tetragonal MgIn2GeN4 (No. 121), -1% isotropic strain within the (100) plane / DFT-LDA / volume 13.2 Å³ per atom
monoclinic Al2S2IBr (No. 8) / rVV10 / volume 28.4 Å³ per atom
tetragonal NbVW (No. 107) / SevenNet-l3i5 (machine-learned potential) / volume 15.8 Å³ per atom
GaInAsN (P3m1) / r2SCANh / volume 18.9 Å³ per atom
rhombohedral CdZn4Se2Te3 (No. 160), -1% strain applied along the [1-100] axis / r2SCAN meta-GGA / volume 27.3 Å³ per atom
tetragonal CdSnZn2Te4 (No. 82), -1.5% strain applied along the [001] axis / GGA-PBEsol / volume 33.0 Å³ per atom
rhombohedral K4CdAs2 (No. 166), 4 GPa / PET-MAD-S 1.6 (machine-learned potential) / volume 32.2 Å³ per atom [measured: K4CdAs2 (R-3m) at ambient pressure: volume = 38.42 Å³/atom (diffraction)]
BaSrCd4Ag2Zn2 (Amm2) / optB86b-vdW / volume 24.6 Å³ per atom
orthorhombic Rb3Na2I5 (No. 71) / SevenNet-l3i5+D3(BJ) (machine-learned potential) / volume 40.2 Å³ per atom
rhombohedral Pt2Au3 (No. 166), +1% isotropic strain within the (0001) plane / HSE06 hybrid DFT / volume 16.6 Å³ per atom
stannite Cu2HgGeTe4 / DFT-LDA / volume 27.4 Å³ per atom
ScTaAl4 (F-43m) / PET-MAD-S 1.6 (machine-learned potential) / volume 16.4 Å³ per atom
tetragonal Nb2Hf2GeSi (No. 99) / optB86b-vdW / volume 17.9 Å³ per atom
tetragonal Ba2Pb2SbSe2Br (No. 139) / PET-OMAD-S (machine-learned potential) / volume 34.7 Å³ per atom
monoclinic TaNb3As2P2 (No. 8) / PET-MAD-S 1.6 (machine-learned potential) / volume 16.7 Å³ per atom
monoclinic In3Al3P5Sb (No. 8) / PET-OMat-S (machine-learned potential) / volume 24.9 Å³ per atom
tetragonal AgSb3 (No. 123) / SG4 / volume 23.8 Å³ per atom
Fr2K2OBr2 (I4/mmm) / GGA-PBEsol / volume 35.8 Å³ per atom
tetragonal FeNi3 (No. 139) / HSE06 hybrid DFT / volume 11.2 Å³ per atom [measured: FeNi3 (Pm-3m): volume = 11.14 Å³/atom (diffraction)]
tetragonal CaZnGa2Al (No. 119) / HISS / volume 19.3 Å³ per atom
CoCuSn2 (P-3m1) / r2SCAN+rVV10 / volume 17.3 Å³ per atom
monoclinic SrAuO2 (No. 12) / r2SCAN meta-GGA / volume 15.9 Å³ per atom
AlBN2 (P-4m2), at 5 GPa / LAK / volume 8.0 Å³ per atom
orthorhombic Cu3TaS2Te2 (No. 35), +3% strain applied along the [010] axis / GGA-PBEsol / volume 23.0 Å³ per atom